Calculated properties

the hafnium titanium oxide HfTiO₄ in No. 115 was studied in GGA-PBEsol, where its D_calc equals 7.845 g/cm3, its average nearest-neighbour interatomic distance equals 1.977 Å, its lattice parameter along the a axis equals 3.467 Å, its unit-cell parameter c equals 5.113 Å and its average distance from Ti to its 4 nearest neighbors equals 1.953 Å. When HfTiO4 (Pbcn) is measured, the density is 7.21 g/cm³.
the calcium magnesium cadmium chloride CaMgCd₂Cl₈ in No. 10 ((1,1) superlattice) was studied in PBE+D3(BJ), where its electron effective mass m* equals 0.46 m₀.
Within GLLB-SC, cubic SrTiO3 in Pm-3m is found to have an electron effective mass m* of 0.73 m₀. In experiments on it, the electron mass is 1.5 mₑ (a cyclotron mass, at a low temperature, by quantum oscillations, on electron-doped single crystals).
Within PET-OMat-S (machine-learned potential), MnPtTeSe in No. 28 ((2,2) superlattice) is found to have an enthalpy of formation of -0.2 eV atom⁻¹.
Within PBE+D3(BJ), Cd2TeSe in P3m1 is found to have a mean atomic volume of 32 Å³/atom.
TiGaAl2Sb2As2 in Pmm2 (4 + 4 superlattice) was studied in rVV10, where its maximum site-projected spin moment equals 0.807 μ_B.
LaPtGe in I41md was studied in AM05, where its average DOS within approximately ±0.4 eV of the Fermi level equals 0.660 states/eV per atom.
Within GGA-PBE, the hafnium titanium tantalum nitride HfTiTa₂N₄ in No. 25 ((1,1) superlattice) is found to have an average DOS within approximately ±0.4 eV of the Fermi level of 0.407 states/eV per atom.
Within GGA-PBEsol, Cd₂MgZnS₂Se₂ in No. 156 ((2,2) superlattice) is found to have a hole effective mass (harmonic mean over directions) of 0.379 m₀.
KGeSb in P63mc was studied in r2SCAN meta-GGA, where its electron effective mass m* equals 0.09 m₀.
Within SevenNet-0 (machine-learned potential), the Cr-Fe compound CrFe in No. 123 ((3,3) superlattice) is found to have an enthalpy of formation of 0.0 eV atom⁻¹.
Zr2Sn2S4SeTe3 in Pm (2 + 2 superlattice) was studied in r2SCAN meta-GGA (remark: doubtful: it includes the strain energy of another functional's geometry), where its enthalpy of formation equals -0.9 eV atom⁻¹.
Within GGA-PBEsol, the Pt-Bi-Sn compound Pt₂BiSn in No. 187 is found to have a mean atomic volume of 21 Å³/atom.
Within GGA-PBEsol, a sheet of VS2 is found to have an average DOS within approximately ±0.2 eV of the Fermi level of 0.466 states/eV per atom, a spin polarization ratio near the Fermi energy of -12.88 % and a maximum site-projected spin moment of 0.960 μ_B.
the indium gallium aluminum arsenide In₂GaAlAs₄ in No. 6 was studied in GGA-PBE, where its average distance from As to its 4 nearest neighbors equals 2.586 Å.
CdHgS2 in P3m1 (3 + 3 superlattice) was studied in CHGNet 0.3.0 (machine-learned potential), where its mean atomic volume equals 27 Å³/atom.
Within PBE+D3(BJ), HfZrS₂Se₂ in No. 156 ((2,2) superlattice) is found to have an elastic modulus C44 of 13.16 GPa.
Within r2SCAN meta-GGA, the La-Th-Ag compound LaThAg₄ in No. 191 ((1,1) superlattice) is found to have a mean atomic volume of 24 Å³/atom.
Within PET-OMat-S (machine-learned potential), PdNiTe₂Se₂ in No. 3 ((2,2) superlattice) is found to have an enthalpy of formation of -0.3 eV atom⁻¹.
Within GGA-PBE, the Co-Cu-Al-In compound Co₂Cu₂AlIn in No. 156 ((2,2) superlattice) is found to have a mean atomic volume of 14 Å³/atom.
Within LAK, Zr₂Ta₂C₂PN in No. 123 ((3,3) superlattice) is found to have an average DOS within approximately ±0.4 eV of the Fermi level of 0.348 states/eV per atom.
Within DFT-LDA, the tungsten nitride W₂N in No. 166 is found to have an enthalpy of formation of -0.4 eV atom⁻¹. In experiments on W2N (Fm-3m), the formation enthalpy is -71.9 kJ/mol, or -0.248 eV/atom.
A sheet of GeC (bilayer, 180° twist, C above a hollow site) was studied in HSE06 hybrid DFT, where its electron affinity (EA) equals 3.6 eV.
Zn3SSeTe in Cm was studied in GGA-PBE (remark: doubtful), where its hole effective mass (harmonic mean over directions) equals 0.231 m₀.